Computed values

LiPa3O8 (Pm-3m) / HSE06 / calculated minimum direct band gap 4.35 eV / density 9.27 g/cm³ / energy above the convex hull of competing phases -28 meV/atom
PtN2 (Pa-3) / HSE06 / calculated minimum direct band gap 2.74 eV / calculated band gap including spin-orbit coupling 2.44 eV
beta-silver metavanadate (Cm) / HSE06 / calculated minimum direct band gap 2.78 eV
In5Lu6O18Sc (Cm) / r2SCANh / calculated minimum direct band gap 3.57 eV / calculated band gap including spin-orbit coupling 3.39 eV / density 8.11 g/cm³ / energy above the convex hull of competing phases 33 meV/atom
alpha-germanium monotelluride, spin-paired calculation / r2SCAN+rVV10 / calculated minimum direct band gap 0.72 eV
CdHgMg2Se4 (Pmn2_1) / HSE06 / calculated minimum direct band gap 2.06 eV
hafnium titanate (HfTiO4) (P2_12_12) / HSE06 / calculated minimum direct band gap 4.38 eV / density 7.19 g/cm³ / energy above the convex hull of competing phases 56 meV/atom [measured: HfTiO4 (Pbcn): density 7.21 g/cm³]
anatase TiO2 (I41/amd) / HSE06 / calculated minimum direct band gap 3.99 eV [measured: smallest direct gap 3.5 eV (anatase)]
Li2TeS3 (P21/c) / HSE06 / calculated minimum direct band gap 1.65 eV / calculated band gap including spin-orbit coupling 1.59 eV [measured: band gap 1.95 eV (powder, diffuse reflectance)]
Mg2O8V3 (P6_3mc) / r2SCAN+U / calculated minimum direct band gap 0.94 eV
Ca12PtV7O32 (P1) / HSE06 / calculated minimum direct band gap 2.06 eV
orthorhombic barium disilicide (Pnma) / HSE06 / calculated minimum direct band gap 1.34 eV / calculated band gap including spin-orbit coupling 1.22 eV [measured: band gap 1.3 eV (orthorhombic BaSi2 type, 300 K, indirect); BaSi2 (Pnma): smallest direct gap 1.39 eV (film, 500 nm, 295 K, direct absorption edge from photocurrent spectrum)]
Ca5MnO6 (C2/m) / HSE06 / calculated minimum direct band gap 4.43 eV / density 3.66 g/cm³ / energy above the convex hull of competing phases 23 meV/atom
Zn4B6O13 (I-43m) / HSE06 / calculated minimum direct band gap 5.66 eV [measured: band gap 5.82 eV (powder, absorption spectroscopy)]
CaGd2Te4 (C2/m) / HSE06 / calculated minimum direct band gap 1.85 eV
S3TeZn4 (P-43m) / HSE06 / calculated minimum direct band gap 2.30 eV
BiS3Sb (Pnma) / HSE06 / calculated minimum direct band gap 1.86 eV
pyrochlore Y2Hf2O7 (Fd-3m) / HSE06 / calculated minimum direct band gap 4.80 eV / calculated band gap including spin-orbit coupling 4.72 eV
N3PSi (P2_1) / HSE06 / calculated minimum direct band gap 5.90 eV
pyrite-type osmium disulfide (Pa-3) / HSE06 / calculated minimum direct band gap 1.14 eV
Sr6YAl(BO3)6 (R-3) / HSE06 / calculated minimum direct band gap 6.85 eV / calculated band gap including spin-orbit coupling 6.82 eV
BeO3Sr2 (Cmce) / HSE06 / calculated minimum direct band gap 5.63 eV
S3SbSc (R3m) / HSE06 / calculated minimum direct band gap 1.73 eV
BaO6SnSrZr (F-43m) / HSE06 / calculated minimum direct band gap 6.01 eV / calculated band gap including spin-orbit coupling 6.00 eV